Computed values

- Na5LuMo4O16 in I41/a: r2SCAN calculated least direct gap 4.20 eV
- AcAgO2 in R-3m: r2SCAN calculated least direct gap 3.22 eV
- scandium aluminate in R3m: r2SCAN calculated least direct gap 4.96 eV
- chalcopyrite CdGeAs2 in I-42d: HSE06+D3 calculated least direct gap 0.71 eV, density 5.73 g/cm³, energy above competing phases -13 meV/atom [observed: band gap 0.54 eV (chalcopyrite), density 5.612 g/cm³ (X-ray)]
- RbNaZnO2 in C2/c: HSE06 calculated least direct gap 3.44 eV
- KHgSbS3 in C2/c: HSE06 calculated least direct gap 2.80 eV
- BaY2Te4 in Pnma: HSE06 calculated least direct gap 1.41 eV
- PbBrF in P4/nmm: HSE06 calculated least direct gap 3.51 eV
- TlCaI3 in Cmcm: r2SCAN+rVV10 calculated least direct gap 3.77 eV
- orthorhombic tin monosulfide in Pnma: HSE06 calculated least direct gap 1.70 eV [observed: smallest direct gap 1.3 eV (orthorhombic)]
- zirconium nitride fluoride in R-3m: HSE06 calculated least direct gap 3.42 eV
- LuCu2InO4 in R-3m: r2SCAN calculated least direct gap 1.34 eV
- thallium oxychloride in Pmmn: HSE06 calculated least direct gap 2.21 eV
- Ga2TeS2 in I41md: HSE06+D3 calculated least direct gap 3.12 eV, density 4.49 g/cm³, energy above competing phases -9 meV/atom
- TaOI2 in C2/m: HSE06 calculated least direct gap 1.86 eV
- Tl(AsF6)F2 in P1: HSE06 calculated least direct gap 3.96 eV
- UNbO5F in P-1: HSE06 calculated least direct gap 3.78 eV
- fluoroperovskite TlCaF3: r2SCAN calculated least direct gap 4.94 eV
- SrYAsS in R3m: HSE06 calculated least direct gap 1.77 eV
- scheelite-type potassium pertechnetate: HSE06 calculated least direct gap 4.76 eV
- InBS3 in Cc: HSE06 calculated least direct gap 3.06 eV
- BeB2S4 in I-4: HSE06 calculated least direct gap 3.30 eV
- LiReO2F4 in P-421m: HSE06 calculated least direct gap 4.98 eV, calculated band gap with spin-orbit coupling 4.85 eV
- h-boron nitride in P63/mmc: r2SCAN+D4 calculated least direct gap 5.27 eV [observed: BN (hexagonal (layered), P63/mmc): smallest direct gap 6.42 eV (film, 300 K, photocurrent excitation spectroscopy)]